DFT results

When cubic perovskite CsCaF3 in Pm-3m is calculated with HSE06@PBE, the calculated largest eigenvalue gap in the neighborhood of the Fermi level is 9.376 eV and the calculated occupied-unoccupied gap is 9.376 eV.
When WMoS<sub>2</sub>Se<sub>2</sub> in #156 is calculated with GFN1-xTB (tight binding) (remark: doubtful: it relaxed to a cell whose proportions differ from the given one's by over 8%), the calculated largest eigenvalue gap in the neighborhood of the Fermi level is 0.912 eV and the calculated occupied-unoccupied gap is 0.912 eV. In the lab, WMoS2Se2 (alloy, P63/mmc) shows an optical gap of 1.74 eV (nanostructure, UV-Vis absorbance).
When wurtzite InP is calculated with PBE+D3(BJ), the calculated largest eigenvalue gap in the neighborhood of the Fermi level is 0.469 eV and the calculated occupied-unoccupied gap is 0.469 eV. As measured, InP (P63mc) has a band gap of 1.42 eV (nanostructure, 300 K, photoluminescence).
We ran r²SCAN0 on a Zn substitutional on Ga (ZnGa) (site 1 of 3) in InGa<sub>3</sub>S<sub>4</sub> in #156 (1 out of 12) (remark: doubtful) and found that its calculated largest eigenvalue gap in the neighborhood of the Fermi level is 1.663 eV, its net spin magnetization integrated over the cell is 0.500 Bohr magnetons and its largest local spin magnetic moment μ<sub>spin</sub> is 0.095 Bohr magnetons.
We ran GGA-PBE on GaAl3P3As in Pmm2 and found that its calculated largest eigenvalue gap in the neighborhood of the Fermi level is 1.439 eV and its calculated occupied-unoccupied gap is 1.439 eV.
When a neutral missing S atom (VS) (site 4 of 4) in HfTiS<sub>4</sub> in #7 (calculated in a cell of 24 atoms) is calculated with GGA-PBE, the calculated largest eigenvalue gap in the neighborhood of the Fermi level is 0.311 eV and the calculated occupied-unoccupied gap is 0.000 eV.
When a Mn substitutional on Cu (MnCu) in Cu<sub>2</sub>O in #224 (1 out of 32) is calculated with r²SCAN (remark: doubtful: the moment doesn't fit the electron count, so bands are partly filled on this k-mesh), the calculated largest eigenvalue gap in the neighborhood of the Fermi level is 0.625 eV and the calculated occupied-unoccupied gap is 0.000 eV. When undoped Cu2O (cuprite, Pn-3m) is measured, the band gap is 2.0 eV.
When a neutral missing O atom (VO) (site 1 of 5) in B-type Sc<sub>2</sub>O<sub>3</sub> in #12 (calculated in a cell of 45 atoms) is calculated with PBE0, the calculated largest eigenvalue gap in the neighborhood of the Fermi level is 3.290 eV and the calculated occupied-unoccupied gap is 2.432 eV. As measured, undoped Sc2O3 (Ia-3) has a band gap of 6.3 eV.
When Ge<sub>2</sub>SbAsTe<sub>5</sub> in #156 is calculated with HSE06@PBE (remark: doubtful: the step to a band edge, which was taken from another method's bands, may not hold here), the calculated largest eigenvalue gap in the neighborhood of the Fermi level is 0.335 eV and the calculated occupied-unoccupied gap is 0.335 eV.
We ran LDA on Sb substituting for Cd in CdZn3S4 in P3m1 (1 in 4) (remark: doubtful: the moment doesn't fit the electron count, so bands are partly filled on this k-mesh) and found that its calculated largest eigenvalue gap in the neighborhood of the Fermi level is 1.111 eV and its calculated occupied-unoccupied gap is 0.000 eV. Experimentally, Cd0.25Zn0.75S (alloy, P63mc) has a band gap of 3.2 eV (film, optical absorption).
When diopside (CaMgSi2O6) in C2/c is calculated with GGA-PBEsol, the calculated largest eigenvalue gap in the neighborhood of the Fermi level is 5.041 eV and the calculated occupied-unoccupied gap is 5.041 eV.
We ran LDA on a Nb substitutional on Ti (NbTi) in ZrTiO<sub>4</sub> in #51 (with 25% niobium) and found that its calculated largest eigenvalue gap in the neighborhood of the Fermi level is 2.296 eV and its calculated occupied-unoccupied gap is 0.000 eV. When undoped ZrTiO4 (alloy, Pbcn) is measured, the band gap is 3.65 eV (diffuse reflectance at room temperature).
When a neutral missing In atom (VIn) in delafossite AgInO<sub>2</sub> in #166 (calculated in a cell of 28 atoms) is calculated with PW91 (remark: doubtful: the moment doesn't fit the electron count, so bands are partly filled on this k-mesh), the calculated largest eigenvalue gap in the neighborhood of the Fermi level is 0.733 eV and the calculated occupied-unoccupied gap is 0.000 eV. Measurements on undoped AgInO2 (R-3m) find a band gap of 2.0 eV.
We ran LDA on Zn substituting for Ga in Al3GaO6 in Cm (1 in 4) (remark: doubtful: the moment doesn't fit the electron count, so bands are partly filled on this k-mesh) and found that its calculated largest eigenvalue gap in the neighborhood of the Fermi level is 3.620 eV and its calculated occupied-unoccupied gap is 0.000 eV. In the lab, Al3GaO6 (alloy, R-3c) shows a band gap of 7.88 eV (film, XPS energy-loss onset).
When a neutral Te vacancy (next to 1 Bi and 2 Sb) in BiSb3Se3Te3 in P1 (30-atom cell) is calculated with GGA-PBE, the calculated largest eigenvalue gap in the neighborhood of the Fermi level is 0.209 eV and the calculated occupied-unoccupied gap is 0.209 eV.
We ran LDA on S substituting for P (site 2 of 5) in a sheet of Ge5SiAsP5 (10% S) and found that its calculated largest eigenvalue gap in the neighborhood of the Fermi level is 1.190 eV and its calculated occupied-unoccupied gap is 0.000 eV.
We ran PBE+D3(BJ) on AlBP<sub>2</sub> in #156 and found that its calculated largest eigenvalue gap in the neighborhood of the Fermi level is 0.598 eV and its calculated occupied-unoccupied gap is 0.598 eV.
We ran LDA on WMoSe2Te2 in P-6m2 and found that its calculated largest eigenvalue gap in the neighborhood of the Fermi level is 0.462 eV and its calculated occupied-unoccupied gap is 0.462 eV.
We ran HSE on a neutral As vacancy (next to 3 Al and 1 Ga) in GaAl2As3 in P3m1 (under +1% of biaxial strain in the (0001) plane ({111} on the underlying cubic axes), 54-atom cell) (remark: doubtful) and found that its calculated largest eigenvalue gap in the neighborhood of the Fermi level is 0.973 eV and its net spin magnetization integrated over the cell is 1 Bohr magnetons.
When Al6P5N in P31m is calculated with HSE, the calculated largest eigenvalue gap in the neighborhood of the Fermi level is 2.415 eV and the calculated occupied-unoccupied gap is 2.415 eV.
We ran LDA on a P substitutional on S (PS) in α-SnS (+2.4% (100) epitaxial strain, dopant fraction 1/16) and found that its calculated largest eigenvalue gap in the neighborhood of the Fermi level is 0.764 eV and its calculated occupied-unoccupied gap is 0.000 eV. As measured, undoped SnS (orthorhombic, Pnma) has a band gap of 1.1 eV (approximate).
We ran GGA-PBE on Cu<sub>2</sub>CdSiSe<sub>4</sub> in #82 and found that its calculated largest eigenvalue gap in the neighborhood of the Fermi level is 0.336 eV and its calculated occupied-unoccupied gap is 0.336 eV.
When YAl<sub>2</sub>N<sub>3</sub> in #164 is calculated with HSE, the calculated largest eigenvalue gap in the neighborhood of the Fermi level is 1.671 eV and the calculated occupied-unoccupied gap is 1.671 eV.
When an As substitutional on Te (AsTe) (next to 1 Cd and 3 Zn) in CdZnTe<sub>2</sub> in #156 (with 12.5% arsenic) is calculated with PBEsol+D3(BJ), the calculated largest eigenvalue gap in the neighborhood of the Fermi level is 0.640 eV and the calculated occupied-unoccupied gap is 0.000 eV.
We ran HSE03 on Na substituting for Li (site 1 of 2) in Li2ScInO4 in I-4m2 (1 in 8) and found that its calculated largest eigenvalue gap in the neighborhood of the Fermi level is 4.218 eV and its calculated occupied-unoccupied gap is 4.218 eV.
We ran HSE06@PBE on MgZn<sub>2</sub>O<sub>3</sub> in #156 and found that its calculated largest eigenvalue gap in the neighborhood of the Fermi level is 2.981 eV and its calculated occupied-unoccupied gap is 2.981 eV. When MgZn2O3 (alloy, P63mc) is measured, the band gap is 3.99 eV (film, optical transmission).
When a neutral missing Mg atom (VMg) (site 2 of 2) in Mg<sub>2</sub>Zn<sub>3</sub>O<sub>5</sub> in #160 (calculated in a cell of 30 atoms) is calculated with GGA-PBE, the calculated largest eigenvalue gap in the neighborhood of the Fermi level is 1.460 eV and the calculated occupied-unoccupied gap is 0.000 eV. As measured, Zn0.6Mg0.4O (alloy, wurtzite, P63mc) has an optical gap of 4.35 eV (film, 298 K, direct-gap plot, excitonic edge, barrier layer, optical transmittance).
We ran HSE on a Cl substitutional on O (ClO) (next to 2 Ta) in K<sub>2</sub>TaNbO<sub>6</sub> in #123 (with 8.33% chlorine) (remark: doubtful) and found that its calculated largest eigenvalue gap in the neighborhood of the Fermi level is 2.396 eV, its net spin magnetization integrated over the cell is 0.249 Bohr magnetons and its largest local spin magnetic moment μ<sub>spin</sub> is 0.140 Bohr magnetons. Experiment gives undoped KTa0.5Nb0.5O3 (alloy) a band gap of 3.6 eV.
We ran RPBE on neutral antisite Ga on the Al sublattice (GaAl) (site 1 of 2) in GaAl<sub>4</sub>Sb<sub>5</sub> in #44 (calculated in a cell of 30 atoms) and found that its calculated largest eigenvalue gap in the neighborhood of the Fermi level is 1.126 eV and its calculated occupied-unoccupied gap is 1.126 eV. Experiment gives Al0.8Ga0.2Sb (alloy, F-43m) a band gap of 1.49 eV (300 K, cast ingot, p-type 8.6e17 to 2.8e18 cm-3, optical).
When an As substitutional on Se (AsSe) (site 3 of 3) in Cd<sub>4</sub>SSe<sub>3</sub> in #6 (with 16.7% arsenic) is calculated with LAK, the calculated largest eigenvalue gap in the neighborhood of the Fermi level is 1.234 eV and the calculated occupied-unoccupied gap is 0.000 eV.
When a neutral missing Al atom (VAl) (site 1 of 3) in Na<sub>3</sub>LiAl<sub>4</sub>O<sub>8</sub> in #5 (calculated in a cell of 32 atoms) is calculated with HSE, the calculated largest eigenvalue gap in the neighborhood of the Fermi level is 3.347 eV, the calculated occupied-unoccupied gap is 0.578 eV, the net spin magnetization integrated over the cell is 3 Bohr magnetons and the largest local spin magnetic moment μ<sub>spin</sub> is 0.638 Bohr magnetons.
We ran PBE0@PBE on an O substitutional on F (OF) (site 1 of 3) in Na<sub>3</sub>Ag<sub>2</sub>F<sub>5</sub> in #71 (with 10% oxygen) (remark: doubtful) and found that its calculated largest eigenvalue gap in the neighborhood of the Fermi level is 1.769 eV.